Computed values

CuNCO (#6)
functional: rev-vdW-DF2
theoretical Eg: 1.03 eV

BaCaPBr (#166)
functional: LAK
theoretical minimum direct band gap: 2.613 eV

CoCN2 (cobalt carbodiimide) (#194)
functional: GGA-PBEsol
formation energy from the elements: 0.21 eV/atom

W5S6 (P-31c), on the lattice of Cr5S6
functional: r²SCAN
density of electronic states g(E) within roughly 0.4 eV on either side of the Fermi level: 0.790 states/eV per atom

2H-SiC (P63mc), started as wurtzite
functional: r²SCAN
ε(0): 10.0
experiment: SiC (6H, P63mc): static permittivity 9.7

ZrO2 (Pbcn)
functional: HSE
average volume per atom: 12.4 Å³ per atom
experiment: ZrO2 (P21/c): volume 11.70 Å³/atom (diffraction)

MgBr2 (magnesium bromide) (#225)
functional: rVV10
average volume per atom: 26.6 Å³ per atom

HgPbSe2 (P-4m2), on the lattice of CdHgSe2
functional: r2SCAN50
theoretical Eg: 2.93 eV

AlB6N7 (#146)
functional: GFN1-xTB (tight binding)
B0: 113 GPa

Pb2ZnO2Cl2 (#12)
functional: r²SCAN
direction-averaged hole mass mh (harmonic mean): 1.073 m₀

C6H6Se4 (P21), at 1.5 GPa
functional: r2SCAN+D3(BJ)
remark: doubtful
direction-averaged hole mass mh (harmonic mean): 1.465 m₀

AgNi2InSb (#156)
functional: PET-OMat-S (machine-learned potential)
B0: 102 GPa